{"formula": "monoclinic Al5As2In3P2Sb4", "sg": "Cm, #8", "case": "+1.6% biaxial strain in the (010) plane", "xc": "PBEsol", "volume [Å³ per atom]": 27.6}
{"formula": "In2GaAlS6", "sg": "P-6m2", "case": "at 0.5 GPa", "xc": "PBEsol", "volume [Å³ per atom]": 20.5}
{"formula": "monoclinic NiPdPt2Si4", "sg": "Pm, #6", "case": "at 12 GPa", "xc": "LDA", "volume [Å³ per atom]": 13.1}
{"formula": "orthorhombic MoNb", "sg": "Cmmm, #65", "xc": "LDA", "volume [Å³ per atom]": 16.1}
{"formula": "InGaScSb3", "sg": "I4mm", "xc": "PBE", "volume [Å³ per atom]": 27.4}
{"formula": "trigonal BiLaLu2O6", "sg": "P-3m1, #164", "xc": "PBE", "volume [Å³ per atom]": 16.1}
{"formula": "alpha-PbF2", "sg": "Pnma", "xc": "rev-vdW-DF2", "volume [Å³ per atom]": 16.1, "measured": "volume 15.91 Å³/atom (diffraction)"}
{"formula": "Co2NiAg", "sg": "P3m1", "xc": "EAM (force field)", "volume [Å³ per atom]": 12.8}
{"formula": "rhombohedral AlGaO6Sc2", "sg": "R-3, #148", "case": "at 15 GPa", "xc": "PBE", "volume [Å³ per atom]": 9.6}
{"formula": "cubic BN", "sg": "F-43m, #216", "case": "at 1.5 GPa", "xc": "r2SCAN+D3(BJ)", "volume [Å³ per atom]": 5.8, "measured": "BN (F-43m) at ambient pressure: volume 5.91 Å³/atom (diffraction)"}
{"formula": "orthorhombic HfSe4Ti", "sg": "Cmmm, #65", "case": "+4.5% uniaxial strain along [100]", "xc": "vdW-DF-cx", "volume [Å³ per atom]": 24.5}
{"formula": "hexagonal As2LaRu3", "sg": "P6/mmm, #191", "xc": "MACE-MPA-0 (machine-learned potential)", "volume [Å³ per atom]": 17.8}
{"formula": "tetragonal C2SiSn", "sg": "P-4m2, #115", "xc": "PBE+D3", "remark": "doubtful", "volume [Å³ per atom]": 13.0}
{"formula": "rosiaite-type O6Sb2Sr", "case": "-3% uniaxial strain along [0001]", "xc": "PBEsol", "volume [Å³ per atom]": 14.3, "measured": "unstrained O6Sb2Sr (P-31m): volume 14.35 Å³/atom (294 K, diffraction)"}
{"formula": "hexagonal GaInS2", "sg": "P6_3mc, #186", "case": "-1.5% biaxial strain in the (0001) plane", "xc": "PBE+D3(BJ)", "volume [Å³ per atom]": 23.3}
{"formula": "tetragonal CoFe3", "sg": "P4/mmm, #123", "xc": "MACE-MPA-0 (machine-learned potential)", "volume [Å³ per atom]": 11.8}
{"formula": "rhombohedral AlGaPSb", "sg": "R3m, #160", "xc": "LDA", "volume [Å³ per atom]": 23.9}
{"formula": "rhombohedral S3Sb2", "sg": "R-3m, #166", "xc": "SevenNet-0+D3(BJ) (machine-learned potential)", "volume [Å³ per atom]": 23.6, "measured": "S3Sb2 (Pnma): volume 24.25 Å³/atom (diffraction)"}
{"formula": "cubic AgBiBr6Cs2", "sg": "Fm-3m, #225", "case": "-2.4% biaxial strain in the (001) plane", "xc": "PBE", "volume [Å³ per atom]": 36.8}
{"formula": "monoclinic Ge4Si3Sn", "sg": "Cm, #8", "case": "+1.6% biaxial strain in the (001) plane", "xc": "PET-MAD-S 1.6 (machine-learned potential)", "volume [Å³ per atom]": 23.6}
{"formula": "tetragonal AsNa3Se4", "sg": "P-42_1c, #114", "xc": "PBEsol", "volume [Å³ per atom]": 24.2}
{"formula": "monoclinic NbO8TaY2", "sg": "P2, #3", "case": "at 8 GPa", "xc": "PBEsol", "volume [Å³ per atom]": 11.5}
{"formula": "orthorhombic GeO6Ti2", "sg": "C222, #21", "xc": "rigid-ion Morse (force field)", "volume [Å³ per atom]": 18.5}
{"formula": "trigonal AlAs3Ga2", "sg": "P3m1, #156", "xc": "PBE+D3(BJ)", "volume [Å³ per atom]": 23.0}